| Formula | Space group | Case | Theory | Remark | Theoretical bandgap energy [eV] | measured |
|---|---|---|---|---|---|---|
| Al3 Hf2 Ir3 Mg3 Zr1 | Imm2, no. 44 | - | GW (G0W0 from HSE06) | - | 1.59 | - |
| SnPb2O4 | P1 | +1.5% biaxial strain in the (001) plane | r2SCAN+rVV10 | - | 2.23 | - |
| Cd2 Hg1 Mg2 Te5 | Imm2, no. 44 | (100) plane strained biaxially by +1.6%, remaining dimensions unchanged | ωB97X | doubtful: the k-mesh, or the interpolation on it, may be too coarse | 6.14 | - |
| Al2 Ge1 N4 Zn1 | Pm, no. 6 | at the lattice parameters of ZnAl$_{2}$SnN$_{4}$ | r2SCANh | - | 2.31 | - |
| Cs3 F5 K1 Rb1 | Cm, no. 8 | - | GW (G0W0 from PBE) | - | 8.44 | - |
| Ba1 La1 Pt4 | F$\bar{4}$3m, no. 216 | - | MS-B86bl | - | 0.00 | - |
| C4 Nb2 Si1 Ti1 | P3m1, no. 156 | +0.8% [11$\bar{2}$0] uniaxial strain | PBEsol+DMFT | - | 0.00 | - |
| Cd1 Ga1 In1 O4 | R3m, no. 160 | - | HSE06 | - | 2.22 | - |
| Al2 In1 N1 P2 | Imm2, no. 44 | biaxial ε$_{∥}$ = -1.5%, (001) plane | HSE06 | - | 1.72 | - |
| anticotunnite Li$_{2}$O | - | - | PBE0 | - | 8.23 | Li2O (Fm-3m): band gap = 8.0 eV |
| S6 Ti1 Zr1 | Pm, no. 6 | - | DD-RSH-CAM | - | 1.65 | - |
| Ge6 S2 Se3 Te1 | C2/m, no. 12 | - | HSE06 | - | 0.00 | - |
| Na2 P1 Se4 Tl1 | I$\bar{4}$2m, no. 121 | - | DD-RSH-CAM | - | 3.25 | - |
| La1 Li1 S1 Te1 | R$\bar{3}$m, no. 166 | biaxial ε$_{∥}$ = +1.5%, (10$\bar{1}$0) plane | HSE12s | - | 2.79 | - |
| Bi2 Cd1 Sr2 | Cmc2$_{1}$, no. 36 | - | HSE12s | - | 0.50 | - |
| Ba1 Cu1 Ga3 | I4mm, no. 107 | at the lattice parameters of BaCuSn$_{3}$ | HSE06 | - | 0.00 | - |